Calculated properties

* HfSi4CGe4 (space group R3m): rev-vdW-DF2 density of states within about 0.2 eV of the Fermi level 0.445 states/eV per atom
* In2Ga3BSb6 (space group P3m1): PET-MAD-S 1.6 (machine-learned potential) formation energy 0.0 eV/atom
* HfMoC2 (space group P4/mmm): DFT (PBEsol) elastic Debye temperature 621.7 K
* TaGe2 (space group I4/mmm), +3% uniaxial strain along [100]: rev-vdW-DF2 density of states within about 0.2 eV of the Fermi level 0.290 states/eV per atom, mean Fermi velocity 7.683 10⁵ m/s, energy relative to the unstrained cell 8.030 meV/atom, uniaxial stress, positive in tension 4.846 GPa
* ordered Cd0.25Zn0.75O (space group P4/mmm): MACE-MPA-0 (machine-learned potential) bulk modulus 154 GPa
* YSc2AlN4 (space group P1), P1 ordering, 58% unlike pairs: rev-vdW-DF2 (remark: doubtful: it includes the strain energy of another functional's geometry) formation energy -1.8 eV/atom
* ScYGaN3 (space group P3m1), lattice fixed to that of ScInGaN3: hybrid DFT (HSE06) calculated band gap 1.7 eV
* SrHfP2 (space group R-3m), at 0.5 GPa: DFT (PBEsol) change in volume -0.596 %
* ordered W0.75Mo0.25Se1.75Te0.25 (space group P3m1), uniaxial strain ε = +3% along [1-100]: rev-vdW-DF2 lattice constant a 3.402 Å, lattice constant c 26.31 Å, density 8.511 g/cm³, mean distance to the nearest neighbour 2.562 Å, shortest distance from Se to its first shell of neighbours 2.542 Å, longest distance from Se to its first shell of neighbours 2.574 Å
* ordered Ta0.5Nb0.5P (space group Pm): hybrid DFT (HSE06) calculated band gap 0.0 eV
* Hf3Sn3N8 (space group R3): BLYP (remark: doubtful) hole mass (harmonic mean over directions) 3.116 m_e
* cubic perovskite BaZrO3: LAK electron effective mass 0.54 m_e
* LuInAsCl, two-dimensional (2D) nanosheet: r²SCAN+D4 (remark: doubtful) electron affinity 3.0 eV
* SnZn3O4 (space group P3m1): DFT (PBE) (remark: doubtful: the gap is so narrow that the bands may be inverted) electron effective mass 0.52 m_e
* ZrMnSi2 (space group Pmn21): DFT-LDA (remark: doubtful: it includes the strain energy of another functional's geometry) formation energy -0.6 eV/atom
* NaBaIn2GaP4 (space group P-42m), uniaxial strain ε = -4.5% along [001]: DFT (PBE) lattice constant a 6.598 Å, lattice constant c 5.816 Å, density 3.827 g/cm³, mean distance to the nearest neighbour 2.627 Å, shortest distance from Na to its first shell of neighbours 2.564 Å, longest distance from Na to its first shell of neighbours 2.564 Å
* ordered In0.5Ga0.5N (space group R3m): GFN1-xTB (tight binding) volume 15 Å³/atom
* ordered Mg0.25Zn0.75O (space group R3m), uniaxial strain ε = +1% along [1-100]: DFT (PBEsol) lattice constant a 3.249 Å, lattice constant c 31.43 Å, density 4.969 g/cm³, mean distance to the nearest neighbour 1.973 Å, shortest distance from Mg to its first shell of neighbours 1.965 Å, longest distance from Mg to its first shell of neighbours 1.978 Å
* CsCuVN2 (space group P-4m2): DFT (PBEsol) volume 17 Å³/atom
* FeGa3 (space group P42/mnm), under biaxial strain of +2.4% in the (001) plane, other dimensions fixed: PET-OMat-S (machine-learned potential) energy relative to the unstrained cell 14.33 meV/atom, mean in-plane stress, positive in tension 5.656 GPa
* Zn3SO2 (space group Cmc21), +1.5% biaxial strain in the (001) plane: PET-OMat-S (machine-learned potential) volume 15 Å³/atom
* ZrNbCl6 (space group Fm-3m): DFT (PBE) (remark: doubtful: it includes the strain energy of another functional's geometry) formation energy -1.4 eV/atom
* Zn6SSe5 (space group Cm): Stillinger-Weber (force field) volume 22 Å³/atom
* ordered ZnS0.5Te0.5 (space group P3m1): DFT (r2SCAN) calculated smallest direct gap 0.740 eV
* MnFePtNi9 (space group Amm2): DFT (PBEsol) longest distance from Pt to its first shell of neighbours 2.553 Å
* La3Sc2N5 (space group C2/m): MACE-MPA-0+D3(BJ) (machine-learned potential) volume 15 Å³/atom
* CrTiCN (space group R3m): DFT-LDA density of states within about 0.2 eV of the Fermi level 0.761 states/eV per atom, mean Fermi velocity 2.055 10⁵ m/s, spin polarisation near the Fermi level 40.22 %, largest spin moment on one atom 0.764 μB
* SrTl (space group Pm-3m), lattice fixed to that of SrHg: DFT (r2SCAN) mean distance to the nearest neighbour 3.442 Å, mean distance from the Tl site to its 8 nearest neighbours 3.442 Å
* Ba2HfTaO6 (space group P4/mmm), uniaxial strain ε = -2.4% along [001]: PET-MAD-S 1.6 (machine-learned potential) energy relative to the unstrained cell 8.919 meV/atom, uniaxial stress, positive in tension -8.619 GPa
* osbornite (TiN), uniaxial strain ε = +0.5% along [110]: DFT (PBEsol) density of states within about 0.2 eV of the Fermi level 0.405 states/eV per atom, mean Fermi velocity 7.283 10⁵ m/s, energy relative to the unstrained cell 0.302 meV/atom, uniaxial stress, positive in tension 2.338 GPa
* ordered PtS1.25Se0.75 (space group Cm): mBJ calculated band gap 1.4 eV
* CaF2 (space group Pmc21): DFT (r2SCAN) calculated smallest direct gap 7.279 eV [observed: CaF2 (Fm-3m): smallest direct gap = 12.1 eV (far-UV reflectance)]